Formula  Symmetry  Theory  Remark  Result  measured
cubic GdPdBi  #216  r2SCAN meta-GGA  -  theoretical VBM–CBM gap 0.23 eV  band gap 0.08 eV (polycrystal, Arrhenius slope of high-temperature resistivity)
BaSrTi2O6  Fm-3m  PBE0  -  atomic volume 12.2 Å³/atom  -
Li2ZrF6  P-31m  DFT (PBEsol)  the highest of several in any direction  zone-centre longitudinal optic mode frequency 620 1/cm  -
orthorhombic antimony selenoiodide  #62  revPBE  it relaxed far from the starting structure  unit cell dimension a 12.150 angstrom; cell length b 4.283 angstrom; cell length c 12.666 angstrom  a = 8.708, b = 4.131, c = 10.422 Å (on the paper's own axes)
chalcopyrite silver aluminum sulfide  -  PBE+D3  -  unit cell dimension a 5.679 angstrom; cell length c 10.330 angstrom  a = 5.707, c = 10.28 Å (chalcopyrite, 298 K)
cubic IrSn2  #225  DFT (PBE)  -  unit cell dimension a 6.434 angstrom  a = 6.34 Å (fluorite, 298 K)
monoclinic Pb2Nb2O3(SeO3)4  #15  SCAN  -  theoretical minimum vertical gap between the valence and conduction bands 3.07 eV  -
dimorphite (tetraarsenic trisulfide)  -  HSEsol  -  unit cell dimension a 9.130 angstrom; cell length b 8.045 angstrom; cell length c 10.369 angstrom  a = 9.12, b = 7.99, c = 10.1 Å (diffraction, on the paper's own axes)